According to r2SCAN meta-GGA, AgZnInS$_{3}$ in Cm, #8 has a theoretical energy band gap of 0.9 eV. At the DFT (PBEsol) level, RuAl5 in P-3m1 shows a bulk modulus B$_{0}$ of 106 GPa. According to AM05, CsBiN in C2/m, #12 has a mean density of states in a window of roughly ±0.2 eV centred on E$_{F}$ of 0.580 states/eV per atom. At the DFT-LDA level, HfNi$_{2}$Ga in Immm, #71 shows a theoretical energy band gap of 0.0 eV. At the DFT (PBEsol) level, MnIr$_{2}$ in Cmmm, #65 ([010] axis strained uniaxially by +3.6%) shows a lowest ω$_{opt}$(Γ) (< 0 if imaginary) of 99.01 cm^-1. According to PET-OMAD-S (machine-learned potential), Li$_{2}$CdSiSe$_{4}$ in I$\bar{4}$2m, #121 (remark: without LO-TO splitting) has a highest phonon wavenumber at q = 0 (without LO–TO splitting) of 434 cm^-1. According to DFT (PBEsol), dicalcium cuprate in Immm, #71 ([100] axis strained uniaxially by -3%) (remark: without LO-TO splitting) has a highest phonon wavenumber at q = 0 (without LO–TO splitting) of 646 cm^-1. When unstrained Ca2CuO3 (Immm) is measured, the highest zone-centre phonon is 670 cm⁻¹ (powder, FTIR transmission). According to HSE06 hybrid DFT, LiCuGa$_{2}$Se$_{4}$ in I$\bar{4}$2m, #121 ([100] axis strained uniaxially by -0.5%) has a lowest ω$_{opt}$(Γ) (< 0 if imaginary) of 71.92 cm^-1. According to HSE06 hybrid DFT, CoIn$_{2}$SnBi in P3m1, #156 (remark: without LO-TO splitting) has a highest phonon wavenumber at q = 0 (without LO–TO splitting) of 206 cm^-1. According to HSE12s+SOC, wolframite-type ScTaO4 in P2/c (-1% uniaxial strain along [010]) has an atomic volume of 11 Å^3/atom. According to PET-MAD-S 1.6 (machine-learned potential), La4CSeS2 in P2/m has an atomic volume of 25 Å^3/atom. At the r2SCAN meta-GGA level, Be$_{4}$Te$_{3}$Se in Amm2, #38 shows a heat of formation of -0.5 eV per atom. At the DFT (PBEsol) level, In$_{2}$S$_{2}$Se in Cc, #9 shows a heat of formation of -0.5 eV per atom. At the DFT (PBEsol) level, CuAl$_{6}$Ge$_{2}$ in P$\bar{6}$2m, #189 shows a theoretical energy band gap of 0.0 eV. At the HSE06 hybrid DFT level, Ag$_{3}$Cu in Pmm2, #25 shows a heat of formation of 0.1 eV per atom. According to DFT (PBEsol), CdHgZnSe3 in Cm has a G$_{VRH}$ of 17.57 GPa, an aggregate Young's modulus Y (VRH) of 47.59 GPa, a maximum zone-centre phonon frequency ω$_{max}$ of the modelled cell of 215.7 cm^-1, an excess enthalpy over a mechanical mixture of P3m1 Hg$_{2}$ZnSe$_{3}$ and P3m1 Cd$_{2}$ZnSe$_{3}$ of 1.867 meV per atom, a Poisson's ratio (Voigt–Reuss–Hill average) of 0.354 and a longitudinal sound velocity v$_{l}$ (polycrystalline) of 3.472 km/s. At the HSE06 hybrid DFT level, Rb$_{2}$HgGeSe$_{4}$ in I$\bar{4}$2m, #121 (-0.5% biaxial strain parallel to (100)) shows a theoretical energy band gap of 2.5 eV. At the DFT-LDA level, AgInGa$_{4}$S$_{4}$Se$_{4}$ in P$\bar{4}$2m, #111 shows a heat of formation of -0.6 eV per atom. At the PET-OMat-S (machine-learned potential) level, ilmenite-type zinc metagermanate (-1.5% biaxial strain parallel to (11$\bar{2}$0)) shows an atomic volume of 10 Å^3/atom. At the GW (G0W0 from HSE06) level, LiLa$_{2}$CuO$_{2}$S$_{2}$ in P$\bar{4}$m2, #115 (+1.6% biaxial strain parallel to (100)) shows a theoretical energy band gap of 3.4 eV. According to HISS+SOC, CsK2LiCl4 in Cmmm has a theoretical energy band gap of 6.8 eV. At the DFT (PBEsol) level, lutetium monosilicide in Cmcm, #63 (constrained to the HfSi lattice) shows a theoretical energy band gap of 0.0 eV. As measured, unstrained LuSi (Cmcm) has a band gap of 0 eV (metallic, no gap). According to PET-OMAD-S (machine-learned potential), corundum-type gallium oxide has an atomic volume of 10 Å^3/atom. In experiments on Ga2O3 (C2/m), the volume is 10.44 Å³/atom (273 K, diffraction). At the MACE-MPA-0+D3(BJ) (machine-learned potential) level, BiSb$_{3}$Te$_{6}$ in Pm, #6 shows a G$_{VRH}$ of 17.67 GPa, an aggregate Young's modulus Y (VRH) of 45.82 GPa, a maximum zone-centre phonon frequency ω$_{max}$ of the modelled cell of 171.8 cm^-1, an excess enthalpy over a mechanical mixture of R$\bar{3}$m Sb$_{2}$Te$_{3}$ and R$\bar{3}$m Bi$_{2}$Te$_{3}$ of 1.803 meV per atom and a Poisson's ratio (Voigt–Reuss–Hill average) of 0.297. In experiments on Bi0.5Sb1.5Te3 (alloy, R-3m), the shear modulus is 21.1 GPa (initial sample before powdering, 4 mass% excess Te, ultrasonic), the Young's modulus is 44 GPa (polycrystal, zone melted, normal to growth direction, PEM) and the Poisson's ratio is 0.28 (polycrystal, hot pressed).